Calculations on Sn2PbGeSe8 (P2/m, monoclinic) with rVV10 yield a volume of 26 Å3/atom.

With rev-vdW-DF2, we obtain for CaNb2Ru3 (P4/mmm) a volume of 17 Å3/atom.

Calculations on ordered Mg0.75Zn0.25ZrBi (I4mm, tetragonal) with HSE yield a volume of 24 Å3/atom.

With r2SCAN+rVV10, we obtain for CaPdCu2 (R3m, rhombohedral) a volume of 18 Å3/atom.

With GGA-PBEsol, we obtain for Ru7Pt (Fmm2, orthorhombic) a volume of 14 Å3/atom.

Calculations on K2ZnGeO4 (I-4, tetragonal) with BEEF-vdW yield a volume of 16 Å3/atom.

Calculations on Ag2SeI4 (I4/m, tetragonal) with MACE-MPA-0 (machine-learned potential) yield a volume of 39 Å3/atom.

Calculations on ZrTiCuIn (P4mm, tetragonal) with MACE-MPA-0 (machine-learned potential) yield a volume of 18 Å3/atom.

Calculations on ordered Hf0.5Zr0.5TiAs (I4mm, tetragonal) with r²SCAN yield a volume of 17 Å3/atom.

Calculations on Y2Ge2O7 (C2/m, monoclinic) with r²SCAN yield a volume of 14 Å3/atom. In experiments on Y2Ge2O7 (P41212), the volume is 13.02 Å³/atom (diffraction).

With PET-OMat-S+D3(BJ) (machine-learned potential), we obtain for BeO (F-43m) a volume of 7 Å3/atom. Experiment gives BeO (P63mc) a volume of 6.90 Å³/atom (diffraction).

Calculations on Zr3C2P (P63/mmc, hexagonal) with revTPSS yield a volume of 15 Å3/atom.

With GGA-PBEsol, we obtain for Ni3C (R-3c) (-1.2% biaxial strain in the (0001) plane) a volume of 9 Å3/atom.

Calculations on Ge3P4 (Fd-3m, cubic) with r2SCAN+SOC yield a volume of 19 Å3/atom.

Calculations on Zr3Si3N8 (R-3m) with optB86b-vdW yield a volume of 11 Å3/atom.

Calculations on ZrCo3B (Pm-3m) with r²SCAN yield a volume of 11 Å3/atom.

With r2SCAN+rVV10, we obtain for SrBi2O4 (C2/m, monoclinic) a volume of 18 Å3/atom.

Calculations on SrAl2Si2O8 (P-3) with MS0 yield a volume of 14 Å3/atom.

Calculations on Sr2AlBiO6 (I4/m, tetragonal) with HSE yield a volume of 12 Å3/atom.

Calculations on In2AlN3 (P-3m1, trigonal) (biaxial ε∥ = -0.8%, (0001) plane) with SCAN yield a volume of 11 Å3/atom.

With SevenNet-l3i5 (machine-learned potential), we obtain for ordered AlTa0.5Nb0.5Se4 (Immm, orthorhombic) a volume of 24 Å3/atom.

Calculations on BaIr2As2 (I4/mmm, tetragonal) with LDA yield a volume of 20 Å3/atom.

Calculations on ordered Ga0.5In0.5S (R-3m, rhombohedral) with TM yield a volume of 20 Å3/atom.

Calculations on Ba2Sn3O8 (C2/m, monoclinic) (biaxial ε∥ = -1.5%, (001) plane) with HISS yield a volume of 16 Å3/atom.

With MACE-MPA-0+D3(BJ) (machine-learned potential), we obtain for K2OsO2Cl4 (I4/mmm, tetragonal) a volume of 25 Å3/atom. When it is measured, the volume is 23.76 Å³/atom (diffraction).

Calculations on Fe2CoNiPd4P4 (I-42m, tetragonal) with r²SCAN yield a volume of 13 Å3/atom.

Calculations on TaSc2Ru3 (P4/mmm, tetragonal) with LDA yield a volume of 15 Å3/atom.

Calculations on PoAlGaTe4 (I-4, tetragonal) with PET-MAD-S 1.6 (machine-learned potential) yield a volume of 33 Å3/atom.

Calculations on BaMg2Cu2 (I4/mmm) with MACE-MPA-0 (machine-learned potential) yield a volume of 24 Å3/atom.

With r2SCAN+rVV10, we obtain for NbWS4 (C2/m, monoclinic) a volume of 19 Å3/atom.

Calculations on MnAu4 (I4/m, tetragonal) with PET-OMat-S (machine-learned potential) yield a volume of 17 Å3/atom.

With GGA-PBEsol, we obtain for Sc2AlN3 (Immm, orthorhombic) (at a pressure of 4 GPa) a volume of 10 Å3/atom.